DFT results

Li5CoMn2O8 (space group C2, No. 5)
functional: DFT (r2SCAN)
net spin moment: 0.38 μB/atom

GaAl2NP2 (space group Imm2)
functional: DFT (LDA)
electron band mass: 0.15 m0

ReO3-type WO3
functional: DFT (PBEsol)
arithmetic mean of the Voigt and Reuss shear moduli: 130.6 GPa
polycrystalline Young's modulus (Hill): 333.0 GPa
relative energy vs. the P6/mmm polymorph: -0.20 meV per atom
ν_H: 0.275
longitudinal wave velocity of the polycrystalline aggregate: 7.770 km s⁻¹

Li2MnGaO4 (space group C2, No. 5)
functional: PBE+U
E_form: -2.22 eV/atom

TaNb3AsP3 (space group Cm), +1% biaxial strain in the (001) plane
functional: CHGNet 0.3.0 (machine-learned potential)
strain energy per atom: 1.256 meV per atom
direction-averaged in-plane stress σ_ip (positive for tension): 1.175 GPa

rhombohedral CsGeBr3
functional: PBE+D3
computed bandgap energy: 1.02 eV

wurtzite AlN (space group P6_3mc, No. 186), +2.4% biaxial strain parallel to (11-20)
functional: rSCAN
remark: without LO-TO splitting
highest-frequency Γ mode without LO–TO splitting: 715 1/cm
experiment: AlN (F-43m): highest zone-centre phonon 646 cm⁻¹ (film, infrared spectroscopic ellipsometry)

ordered Mg0.125Zn0.875O (space group Pm, No. 6), uniaxial strain ∥ [010]: -1.6%
functional: DFT (PBE)
hole effective mass m_h* harmonically averaged over directions: 0.539 m0
strain energy per atom: 1.176 meV per atom
stress along the uniaxial loading direction (positive for tension): -1.941 GPa

ZrTiCN (space group P4/mmm, No. 123)
functional: WC
electronic DOS in a window of about ±0.2 eV centered on the Fermi energy: 0.295 states/eV per atom
average v_F: 6.669 10⁵ m/s

Ge2SiN4 (space group Cc, No. 9), -1.5% biaxial strain parallel to (100)
functional: PET-MAD-S 1.6 (machine-learned potential)
strain energy per atom: 6.796 meV per atom
direction-averaged in-plane stress σ_ip (positive for tension): -6.850 GPa

Ba3Mg2Hf3As10 (space group Amm2, No. 38), at the lattice parameters of Ba3Mg2Hf3Sb10
functional: r²SCAN+rVV10
electronic DOS in a window of about ±0.4 eV centered on the Fermi energy: 0.355 states/eV per atom

LiCa2Tl (space group Fm-3m)
functional: DFT (r2SCAN)
C44: 31.19 GPa
ν_H: 0.196
longitudinal wave velocity of the polycrystalline aggregate: 3.718 km s⁻¹
polycrystalline transverse sound velocity: 2.286 km s⁻¹
Debye characteristic temperature from elastic data: 246.2 K